Calculated properties

compound  space group  case  method  result  measured
rock-salt SrTe  -  -  GGA-PBEsol  shear modulus (Hill average) 21.91 GPa; Young's modulus (Hill average) 54.57 GPa; elastic constant C11 86.50 GPa; elastic constant C12 10.36 GPa; elastic constant C44 14.87 GPa  -
Ti3CdC  Pm-3m  -  PET-OMat-S (machine-learned potential)  shear modulus (Hill average) 97.85 GPa; Young's modulus (Hill average) 238.3 GPa; elastic constant C11 292.6 GPa; elastic constant C12 64.82 GPa; elastic constant C44 88.41 GPa; Poisson's ratio (Hill average) 0.218  -
Mg2Si (magnesium silicide)  Fm-3m  -  DFT-LDA  shear modulus (Hill average) 47.52 GPa; Young's modulus (Hill average) 112.5 GPa; elastic constant C11 122.6 GPa; elastic constant C12 27.76 GPa; elastic constant C44 47.57 GPa; Poisson's ratio (Hill average) 0.184  shear modulus = 47.6 GPa (Voigt average from measured stiffnesses), Young's modulus = 120 GPa (antifluorite), C11 = 121 GPa (single crystal, 298 K, adiabatic), C12 = 22 GPa, C44 = 46.4 GPa (single crystal, 298 K, adiabatic), Poisson's ratio = 0.18
B2 RuAl  -  -  PET-OMAD-S (machine-learned potential)  shear modulus (Hill average) 98.94 GPa; Young's modulus (Hill average) 255.6 GPa; elastic constant C11 299.7 GPa; elastic constant C12 157.2 GPa; elastic constant C44 123.2 GPa; highest zone-centre vibration of the computed cell 354.7 cm⁻¹  shear modulus = 106 GPa (polycrystal, experimental column of Table 8), Young's modulus = 267 GPa
YAlN2  P3m1  -  PET-MAD-S 1.6 (machine-learned potential)  shear modulus (Hill average) 42.45 GPa; Young's modulus (Hill average) 115.5 GPa; elastic constant C11 198.1 GPa; elastic constant C12 90.38 GPa; elastic constant C13 115.2 GPa; elastic constant C33 211.3 GPa  -
Mo  Im-3m  at 5 GPa  PET-OMAD-S (machine-learned potential)  shear modulus (Hill average) 97.52 GPa; Young's modulus (Hill average) 262.0 GPa; elastic constant C11 451.0 GPa; elastic constant C12 192.0 GPa; elastic constant C44 80.56 GPa; Poisson's ratio (Hill average) 0.343  Mo (Im-3m) at ambient pressure: shear modulus = 119.49 GPa (298 K), Young's modulus = 331 GPa (wire filament), Poisson's ratio = 0.307; Mo (bcc, Im-3m) at ambient pressure: C11 = 460 GPa (single crystal, 298 K), C44 = 109 GPa (single crystal, 300 K); Mo (cubic, Im-3m) at ambient pressure: C12 = 172 GPa (single crystal, 298 K, adiabatic)
In4P3As  R3m  -  GGA-PBEsol  shear modulus (Hill average) 30.85 GPa; Young's modulus (Hill average) 79.70 GPa; elastic constant C11 111.7 GPa; elastic constant C12 43.08 GPa; elastic constant C13 36.17 GPa  -
TiRhAl2 intermetallic  P4/mmm  -  MACE-MPA-0 (machine-learned potential)  shear modulus (Hill average) 54.97 GPa; Young's modulus (Hill average) 147.6 GPa; elastic constant C11 200.2 GPa; elastic constant C12 119.1 GPa; elastic constant C13 145.6 GPa; elastic constant C33 189.2 GPa  -
delafossite CuAlO2  R-3m  -  GGA-PBEsol  shear modulus (Hill average) 82.27 GPa; Young's modulus (Hill average) 214.5 GPa; elastic constant C11 301.8 GPa; elastic constant C12 76.92 GPa; elastic constant C13 94.38 GPa  -
SrCaZnN2 (strontium calcium zinc nitride)  Cmcm  -  GGA-PBEsol  shear modulus (Hill average) 40.53 GPa; Young's modulus (Hill average) 103.7 GPa; highest zone-centre vibration of the computed cell 674.1 cm⁻¹; energy of mixing from Ca2ZnN2 and Sr2ZnN2 in the I4/mmm structure 24.14 meV/atom; Poisson's ratio (Hill average) 0.279; longitudinal speed of sound in a polycrystal 5.571 km/s  -
CaGaSiH  P3m1  -  GGA-PBEsol  shear modulus (Hill average) 45.35 GPa; Young's modulus (Hill average) 108.4 GPa; elastic constant C11 164.0 GPa; elastic constant C12 45.71 GPa; elastic constant C13 24.13 GPa; elastic constant C33 69.61 GPa  -
Sc4SeN3  Pm-3m  -  PET-OMAD-S (machine-learned potential)  shear modulus (Hill average) 117.8 GPa; Young's modulus (Hill average) 285.5 GPa; highest zone-centre vibration of the computed cell 520.6 cm⁻¹; Poisson's ratio (Hill average) 0.212; longitudinal speed of sound in a polycrystal 8.305 km/s; transverse speed of sound in a polycrystal 5.021 km/s  -